Hg4SSe3 in P-43m by MS0 -> average volume per atom 28.4 A^3/atom
gamma-Ge3N4 in Fd-3m, +1.5% uniaxial strain along [111] by r²SCAN -> average volume per atom 10.0 A^3/atom
Al3Sr2 in Fdd2 by vdW-DF3-opt2 -> average volume per atom 27.5 A^3/atom
AlCoIrTi in Pmmm by GGA-PBEsol -> average volume per atom 13.2 A^3/atom
Hg8S6SeTe in R3m by GGA-PBEsol -> average volume per atom 26.8 A^3/atom
Al2ScSn in P4/mmm by SOGGA -> average volume per atom 18.7 A^3/atom
1T-NbS2 by r²SCAN+D3(BJ) -> average volume per atom 19.3 A^3/atom
MgCd3In2Bi2 in Fmmm by r²SCAN -> average volume per atom 26.0 A^3/atom
PbSe4Sr4Te in I4/m by PET-OMAD-S (machine-learned potential) -> average volume per atom 30.8 A^3/atom
Cu3HgIrMg in R3m by PET-MAD-S 1.6 (machine-learned potential) -> average volume per atom 14.7 A^3/atom
Na2S2Se2SiZn in Fmm2, +2.4% equibiaxial strain in (010) by SCAN+rVV10 -> average volume per atom 24.6 A^3/atom
CsKS in P42/mmc by MACE-MPA-0 (machine-learned potential) -> average volume per atom 41.2 A^3/atom
GePb2Se8Si in C2/m by GGA-PBEsol -> average volume per atom 24.9 A^3/atom
BiO4Ta in C2 by GGA-PBEsol -> average volume per atom 15.3 A^3/atom; vs measured: BiO4Ta (Pnna): volume 13.72 Å³/atom (diffraction)
BaNb2O8Ti in P-3m1, uniaxial [11-20] strain of -1.5% by r²SCAN -> average volume per atom 16.9 A^3/atom
SrTe in P63/mmc by GGA-PBEsol -> average volume per atom 36.6 A^3/atom
HgS4TeZn4 in R3m by GGA-PBEsol -> average volume per atom 22.0 A^3/atom
Li2O in Fm-3m by PET-MAD-S 1.6+D3(BJ) (machine-learned potential) -> average volume per atom 7.7 A^3/atom; vs measured: volume 8.18 Å³/atom (diffraction)
IrRuSc3Tl in I4/mmm by r²SCAN -> average volume per atom 18.6 A^3/atom
Al2GaN3 in P4/nmm, 5 GPa by PET-OMAD-S (machine-learned potential) -> average volume per atom 8.5 A^3/atom
zinc-blende BrCu, 0.5 GPa by MACE-MPA-0+D3(BJ) (machine-learned potential) -> average volume per atom 22.1 A^3/atom; vs measured: BrCu (F-43m) at ambient pressure: volume 23.09 Å³/atom (diffraction)
AlInO2 in I4mm, uniaxial [110] strain of -1% by r²SCAN+D4 -> average volume per atom 14.8 A^3/atom
Ba2GeO4 in I4/mmm by PET-MAD-S 1.6 (machine-learned potential) -> average volume per atom 14.9 A^3/atom
face-centered cubic Ru by GGA-PBEsol -> average volume per atom 13.4 A^3/atom; vs measured: Ru (P63/mmc): volume 13.57 Å³/atom (diffraction)